DFT results

We ran PBE+D3(BJ) on a sheet of BaSnF4 in No. 129 (thickness 1 layer) and found that its energy of formation is -3.10 eV/atom.
When Ag3SbO4 in No. 218 is calculated with PBEsol+D3(BJ) (remark: doubtful: it includes the strain energy of another functional's geometry), the energy of formation is -0.48 eV/atom.
Measurements on Cu2GeSe3 (Imm2) find a formation enthalpy of -174.5 kJ/mol (298 K, EMF). When orthorhombic Cu2GeSe3 in No. 44 is calculated with r²SCAN (remark: doubtful: it includes the strain energy of another functional's geometry), the energy of formation is -0.29 eV/atom.
When Sb2STe2 in No. 160 is calculated with PW91 (remark: doubtful: it includes the strain energy of another functional's geometry), the energy of formation is -0.12 eV/atom.
We ran GGA-PBEsol on TiPdSi2 in No. 31 and found that its energy of formation is -0.60 eV/atom.
When Li3Ag5 in No. 156 is calculated with PW91, the energy of formation is -0.09 eV/atom.
In the lab, LiNbO3 (R3c) shows a formation enthalpy of -1342 kJ/mol (rhombohedral, powder, 298 K, oxide melt solution calorimetry with thermochemical cycle). We ran revTPSS on ferroelectric LiNbO3 in No. 161 (remark: doubtful: it includes the strain energy of another functional's geometry) and found that its energy of formation is -2.41 eV/atom.
When Bi2Sb2SeSTe4 in No. 8 is calculated with MACE-MPA-0+D3(BJ) (machine-learned potential), the energy of formation is -0.25 eV/atom.
When ordered Zn0.25Cd0.75Te in No. 221 is calculated with PBE+D3(BJ) (remark: doubtful: it includes the strain energy of another functional's geometry), the energy of formation is -0.22 eV/atom.
We ran MACE-MPA-0 (machine-learned potential) on InAl5N6 in No. 8 and found that its energy of formation is -1.17 eV/atom.
We ran GGA-PBEsol on ordered AgBr0.5I0.5 in No. 160 and found that its energy of formation is -0.36 eV/atom.
We ran GGA-PBEsol on Ru2Si in No. 62 and found that its energy of formation is -0.43 eV/atom.
We ran GGA-PBE on MgCdZnS3 in No. 36 and found that its energy of formation is -0.94 eV/atom.
We ran r²SCAN on AuCuSn2 in No. 146 and found that its energy of formation is -0.06 eV/atom.
We ran rSCAN on Hf3Ti2MoN6 in No. 189 (remark: doubtful: it includes the strain energy of another functional's geometry) and found that its energy of formation is -1.64 eV/atom.
We ran LDA on ordered Si2.25Ge0.75N4 in No. 1 and found that its energy of formation is -1.16 eV/atom.
We ran GGA-PBEsol on MoGeSi in I4mm and found that its energy of formation is -0.40 eV/atom.
We ran PBE+D3(BJ) on NbSnS3Se in No. 156 and found that its energy of formation is -0.72 eV/atom.
When BePdF6 in No. 148 is calculated with GGA-PBE, the energy of formation is -1.84 eV/atom.
When ordered AlAs0.75P0.25 in No. 221 is calculated with GGA-PBE, the energy of formation is -0.23 eV/atom.
We ran PET-MAD-S 1.6 (machine-learned potential) on Hf2ZrC3 in No. 71 and found that its energy of formation is -1.10 eV/atom.
We ran r²SCAN+rVV10 on MgP2SnS6 in No. 5 and found that its energy of formation is -0.69 eV/atom.
When TiMoW2Fe8 in No. 156 is calculated with PET-OMat-S (machine-learned potential), the energy of formation is -0.08 eV/atom.
We ran MACE-MPA-0 (machine-learned potential) on Ge7Si5 in No. 156 and found that its energy of formation is 0.01 eV/atom.
We ran GGA-PBE on Pb4HfZrSn2O12 in No. 38 and found that its energy of formation is -1.85 eV/atom.
When TiNbN2 in I41/amd is calculated with PET-OMAD-S (machine-learned potential), the energy of formation is -1.57 eV/atom.
When Sn3HgSeTe3 in No. 38 is calculated with SevenNet-0 (machine-learned potential), the energy of formation is -0.29 eV/atom.
We ran PET-OMat-S (machine-learned potential) on TiPdAlAs in No. 31 and found that its energy of formation is -0.51 eV/atom.
We ran RPBE on Mn2Fe3 in Fmmm (remark: doubtful: it includes the strain energy of another functional's geometry) and found that its energy of formation is 0.16 eV/atom.
We ran GGA-PBE on WSi3C4 in No. 156 and found that its energy of formation is 0.01 eV/atom.
When Mo2CSi in No. 31 is calculated with r²SCAN, the energy of formation is -0.10 eV/atom.
When Na2ZnGeO4 in No. 12 is calculated with SevenNet-l3i5 (machine-learned potential), the energy of formation is -1.62 eV/atom.